First-principles data

## Y4CuZn2Ga (space group No. 166), (11-20) slab, 12.4 Å thick film
DFT-r2SCAN results
electronic density of states near the Fermi level (within about 0.2 eV): 0.778 states/eV per atom

## Ag9Cu (space group Pmmm)
EAM (force field) results
Hill-averaged shear modulus G_H: 28.29 GPa
polycrystalline Young's modulus (Hill): 77.99 GPa
Hill-averaged Poisson ratio: 0.378
aggregate compressional wave velocity V_P: 3.738 km s⁻¹
v_t (polycrystal): 1.654 km s⁻¹
Debye temperature (elastic): 217.8 K

## BaSrIrBiO6 (space group No. 1)
MACE-MPA-0 (machine-learned potential) results
Debye temperature (elastic): 283.5 K

## CuSn4 (space group P4/nbm)
DFT (LDA) results
remark: without LO-TO splitting
highest Γ-point phonon frequency: 145 1/cm

## tetragonal SiS2 (space group I-42d)
WC results
calculated max. energy gap near E_F: 3.081 eV
calculated energy separation between the highest filled and lowest empty states: 3.081 eV

## Ba3ZrCr2O9 (space group P-3m1), neutral O vacancy (next to 2 Cr), 30-atom cell, from the pure elements
DFT-r2SCAN results
defect formation enthalpy ΔH_f: 2.58 eV

## Sc2TeS (space group No. 160), (11-20) slab, 7.5 Å thick film
DFT-PBEsol results
electronic density of states near the Fermi level (within about 0.2 eV): 0.790 states/eV per atom

## Hf2ZrTiO2 (space group No. 12)
PBEsol+DMFT results
largest local d moment surviving at long times in the paramagnet: 0.071 Bohr magnetons
instantaneous d-shell moment (maximum over sites): 1.534 Bohr magnetons
ratio of the quasiparticle effective mass to the band mass: 1.086

## Al3GaNPAs2 (space group No. 8)
DFT-r2SCAN results
Hill-averaged shear modulus G_H: 58.30 GPa
polycrystalline Young's modulus (Hill): 146.2 GPa
ΔE_mix vs. I-42m Ga4NPAs2 and I-42m Al4NPAs2: -2.269 meV per atom
Hill-averaged Poisson ratio: 0.254
H_V (empirical estimate): 8.803 GPa
aggregate compressional wave velocity V_P: 6.749 km s⁻¹

## half-Heusler TiRhSb (space group No. 216), (110) slab, 8.6 Å thick film
DFT-HSE06 results
CBM depth below vacuum: 3.85 eV

## YUBi2 (space group P4/mmm)
DFT-HSE06 results
remark: doubtful
ΔE_mix vs. Fm-3m UBi and Fm-3m YBi: 128.4 meV per atom

## Cd4Hg2Se5Te (space group No. 8), neutral Cd monovacancy (V_Cd) (site 4 of 4), 36 atoms per supercell, pure elements as reference
r²SCAN+SOC results
remark: doubtful: it includes the strain energy of another functional's geometry
defect formation enthalpy ΔH_f: 3.04 eV

## HfRhAs, (10-10)-oriented film, around 11 Å in thickness, indices relative to the ordered structure's axes, outermost Hf exchanged for Cr
DFT-r2SCAN results
calculated energy gap: 0.00 eV

## Sc2TiZnN (space group No. 123), neutral Ti-on-Zn antisite (Ti_Zn), 30 atoms per supercell, pure elements as reference
DFT-HSE06 results
remark: doubtful: it includes the strain energy of another functional's geometry
defect formation enthalpy ΔH_f: 1.90 eV

## Cd6Se5Te (space group No. 25)
DFT-r2SCAN results
calculated max. energy gap near E_F: 0.784 eV
calculated energy separation between the highest filled and lowest empty states: 0.784 eV

## BaMgGe (space group No. 198)
DFT-r2SCAN results
mean atomic volume: 32.0 A^3/atom
lab value: BaMgGe (P4/nmm): volume = 28.42 Å³/atom (diffraction)